Formula	Symmetry	Case	Method	Remark	Result	expt.
AgCuS$_6$Sc$_2$Sn$_2$	Cm, no. 8	-	r2SCAN meta-GGA	-	lattice constant a 13.52 angstrom; lattice constant b 3.790 angstrom; unit-cell edge length c 10.15 angstrom; calculated density 4.414 g/cc; average distance from each atom to its closest neighbor 2.440 angstrom; cell angle beta (conventional cell) 91.43 °	-
ordered Sc$_{0.5}$In$_{0.5}$N	C2/m, no. 12	+1.2% axial strain in the [001] direction	r2SCAN meta-GGA	-	calculated energy gap 1.85 eV	-
C$_4$GeSi$_4$Sn	Cm, no. 8	-	HSE06 hybrid DFT	-	formation energy from the elements 0.20 eV/atom	-
Ca$_2$Cu$_3$Si	R$\bar{3}$m, no. 166	lattice fixed to that of Ca$_2$Ir$_3$Si	DFT (PBEsol)	-	DOS near E$_F$ (about ±0.2 eV) 0.396 states/eV per atom; direction-averaged Drude plasma frequency 4.850 eV; ab-plane unscreened plasma frequency 4.327 eV; Drude plasma frequency for light polarized along c 5.753 eV; ρ$_{0λ}$ averaged over transport directions 14.61 10⁻¹⁶ Ω m²; basal-plane ρλ 17.00 10⁻¹⁶ Ω m²	-
F$_2$Se$_2$Sr$_2$Zn	P$\bar{4}$m2, no. 115	lattice fixed to that of Sr$_2$ZnTe$_2$F$_2$	SCAN	-	calculated energy gap 1.85 eV	-
Be$_4$PbSSe$_4$	I$\bar{4}$m2, no. 119	-	HSE06 hybrid DFT	-	formation energy from the elements -0.76 eV/atom	-
Sc3AlN4	C2/m	-	r2SCAN meta-GGA	-	mean atomic volume 10.7 Å³ per atom	-
MgCdV2O7	C2	-	PET-OMAD-S (machine-learned potential)	-	Debye temperature from elastic constants 366.2 K	-
Cu$_3$Ga$_2$InTe$_6$	Cm, no. 8	-	r2SCAN meta-GGA	-	longitudinal sound velocity v$_l$ (polycrystalline) 3.656 km s⁻¹; transverse acoustic velocity v$_T$ in polycrystalline form 1.901 km s⁻¹; Debye temperature from elastic constants 207.5 K	-
zinc blende SZn	-	under biaxial strain of -2% in the (111) plane	r2SCAN meta-GGA	-	mean atomic volume 19.0 Å³ per atom	unstrained SZn (F-43m): volume 19.84 Å³/atom (diffraction)
HfAu2	I4/mmm	-	DFT-LDA	-	formation energy from the elements -0.65 eV/atom	-
CaIn$_4$O$_8$Sr	F$\bar{4}$3m, no. 216	-	MGGAC	-	m$_e$* 0.31 mₑ	-
Ga$_3$Ge$_2$O$_{14}$SbSr$_3$	P321, no. 150	under biaxial strain of -1.5% in the (0001) plane	r2SCAN+D3(BJ)	-	softest optical mode frequency at q = 0 (negative if unstable) 46.08 cm^-1; mean clamped-ion dielectric constant 3.270; static refractive index n(0) averaged over directions 1.808; optical anisotropy Δn (n$_e$ − n$_o$) 0.042	-
Zr3HfCu2	P4/mmm	-	PET-OMat-S (machine-learned potential)	without LO-TO splitting	highest optical phonon frequency at Γ 177 cm^-1	-
CHf$_3$N$_2$	I4/mmm, no. 139	-	r2SCAN meta-GGA	-	phonon resistivity ρ$_{ph}$ perpendicular to c at T = 300 K 11.23 μΩ·cm; phonon-limited resistivity along the c axis at 300 K 21.36 μΩ·cm; e-ph coupling constant 0.492; electron MFP at 300 K 8.717 nm	-
Mo$_2$SSe$_2$Te	Pm, no. 6	under biaxial strain of -1% in the (001) plane	HISS	-	calculated minimum vertical band gap 1.812 eV	-